Formula & Space group & Functional & Remark & Energy of formation [eV/atom] & observed \\
\hline
Hg2Zn2S3Se & R3m & PBEsol & - & -0.43 & - \\
tetragonal Ga$_{3}$AsBi$_{2}$ & P4/mmm & HSE06 & - & 0.16 & - \\
tetragonal TlPd$_{5}$Sb & P4/mmm & r2SCAN & - & -0.37 & - \\
tetragonal InSc$_{5}$N$_{6}$ & P4/mmm & r2SCAN & - & -1.82 & - \\
CrCu5 & P4/mmm & MACE-MPA-0 (machine-learned potential) & not the ground state & 0.13 & - \\
orthorhombic ordered Rb$_{0.5}$K$_{0.5}$NbO$_{3}$ & Amm2 & HSE06 & - & -2.61 & - \\
orthorhombic ZrNa$_{2}$Cs$_{2}$Se$_{4}$ & C222 & GAM & - & -1.05 & - \\
tetragonal Ga$_{2}$ZnCuAu$_{4}$ & P4/mmm & vdW-DF-cx & doubtful: it includes the strain energy of another functional's geometry & -0.15 & - \\
trigonal Sn$_{4}$Pt$_{6}$Pd & P3m1 & r2SCAN & doubtful: it includes the strain energy of another functional's geometry & -0.37 & - \\
orthorhombic LaCa$_{3}$Se$_{4}$ & Cmmm & r2SCAN-L & doubtful: it includes the strain energy of another functional's geometry & -2.16 & - \\
tetragonal NiMg$_{2}$ & I4/mcm & r2SCAN & - & -0.13 & NiMg2 (P6222): formation enthalpy -39.7 kJ/mol (by calorimetry) \\
hexagonal NiTiGe & P$\bar{6}$m2 & PET-OMat-S (machine-learned potential) & - & -0.58 & - \\
monoclinic CuZn$_{2}$Gd$_{2}$ & C2/m & r2SCAN & doubtful: it relaxed to a cell whose proportions differ from the given one's by over 8% & -0.29 & - \\
rhombohedral Li$_{5}$Ge & R32 & r2SCAN & - & -0.22 & - \\
Ti2Al2C3 & C2/m & WC & doubtful: it includes the strain energy of another functional's geometry & -0.38 & - \\
monoclinic ordered Mg$_{1.5}$Cd$_{0.5}$Hf$_{2}$Pd$_{3}$ & Pm & PET-OMat-S (machine-learned potential) & - & -0.51 & - \\